Computed values

According to TASK, Hf5Si3 (space group P63/mcm) has a density of states within about 0.4 eV of the Fermi level of 0.405 states/eV per atom.
At the r2SCAN level, the neutral molybdenum vacancy (Vac_Mo) (next to 8 V) in V4Mo3 (space group R-3m, no. 166) (28 atoms/cell) shows a mean outward shift of the defect site's first shell of neighbours of -0.032 Å and a largest shift of a host atom of 0.037 Å.
According to LDA, Mg2Ru2P (space group P4/mbm, no. 127) (remark: doubtful: it includes the strain energy of another functional's geometry) has a formation energy of -0.4 eV/atom.
According to PBEsol+DMFT, cobalt on the iron site (Co_Fe) in Zr5FeSb3 (space group P6_3/mcm, no. 193) (1 of 4 replaced) has a largest lasting moment of a d shell in the paramagnet of 0.900 μB and a largest instantaneous moment of a d shell of 1.935 μB.
At the PBEsol level, a neutral Ni vacancy in Mo3Ru2Ni (space group P-6m2) (54-atom cell) shows a density of states within about 0.4 eV of the Fermi level of 0.887 states/eV per atom.
According to r2SCAN, In3AlAs4 (space group Amm2, no. 38) has a lattice constant a of 4.241 Å, a lattice constant b of 8.484 Å and a lattice constant c of 11.99 Å.
According to PBEsol, zirconium on the scandium site (Zr_Sc) (site 3 of 3) in Y2Sc3In2N7 (space group R3m, no. 160) (1 of 9 replaced) (remark: doubtful: it relaxed to a cell whose proportions differ from the given one's by over 8%) has a substitution energy of 0.0 eV.
According to SCAN+rVV10, magnesium on the titanium site (Mg_Ti) in TiPdSi (space group Pnma, no. 62) (1 of 8 replaced) has a substitution energy of 1.4 eV.
At the PET-OMat-S (machine-learned potential) level, Cu8Sn3 (space group C2/m, no. 12) shows a formation energy of 0.1 eV/atom.
According to HSE06, the neutral oxygen vacancy (V_O) (next to 2 Ga and 1 Ta) in GaTaO4 (space group I4_1md, no. 109) (48 atoms/cell) has a calculated widest gap near the Fermi level of 2.831 eV and a calculated gap between filled and empty levels of 2.831 eV. When undoped GaTaO4 (P2/c) is measured, the band gap is 4.61 eV (powder, diffuse reflectance).
At the PBEsol level, Sc2Ir3RuAs4 (space group C222, no. 21) shows a calculated band gap of 0.0 eV.
According to r²SCAN+D3(BJ)-ATM, lanthanum on the barium site (La_Ba) in BaSr (space group P6_3/mmc, no. 194) (1 of 18 replaced) has a substitution energy of 0.6 eV.
At the PBEsol level, CaYPd5Si2 (space group P4/mmm, no. 123) shows a density of states within about 0.4 eV of the Fermi level of 0.460 states/eV per atom.
At the PBEsol level, copper on the aluminum site (Cu_Al) in V2AlC MAX phase (space group P6_3/mmc, no. 194) (doped with 12.5% copper) shows a density of states within about 0.4 eV of the Fermi level of 0.560 states/eV per atom.
According to HSEsol, the neutral aluminum vacancy (V_Al) in Ca5Ag2Al (space group Fmmm, no. 69) (32 atoms/cell) has a density of states within about 0.4 eV of the Fermi level of 0.568 states/eV per atom.
At the EAM (force field) level, Fe2Pd3Ni7 (space group Cmmm, no. 65) shows a transverse speed of sound in a polycrystal of 2.334 km/s and an elastic Debye temperature of 339.2 K.
According to DD-RSH-CAM, carbon on the oxygen site (C_O) in ilmenite CdSnO3 (space group R-3, no. 148) (1 of 24 replaced) has a calculated widest gap near the Fermi level of 2.626 eV, a calculated gap between filled and empty levels of 2.626 eV, a net spin moment of the cell of 2 μB and a largest spin moment on one atom of 1.134 μB. In the lab, undoped CdSnO3 (ilmenite, R-3) shows a band gap of 3.07 eV.
According to HSE06, CaMg5Cu2 (space group Immm, no. 71) has a formation energy of -0.1 eV/atom.
At the HSE06 level, neutral antisite germanium on the gold sublattice (Ge_Au) (next to 6 Sb) in Au4GeSb3 (space group Pm-3m, no. 221) (32 atoms/cell) (remark: doubtful) shows a density of states within about 0.4 eV of the Fermi level of 0.415 states/eV per atom.
According to r²SCAN+D3(BJ), TaMoSe4 (space group Pmma) has a density of states within about 0.4 eV of the Fermi level of 0.513 states/eV per atom.
According to r2SCAN, MgAg2Zn (space group Fm-3m) has a lattice constant a of 6.421 Å. In experiments on it, a = 6.452 Å (diffraction).
According to MEAM (force field), Pd6Al5(0 0 1) (space group Immm, no. 71) (film thickness 19.3 Å) has a surface energy of 1.0 J/m2.
According to GFN1-xTB (tight binding), sulfur on the phosphorus site (S_P) (site 2 of 5) in B6P5As (space group Cm, no. 8) (1 of 10 replaced) has a calculated gap between filled and empty levels of 0.000 eV.
According to AM05, rutile MgF2(1 1 0) (film thickness 16.4 Å) has a surface energy of 0.7 J/m2.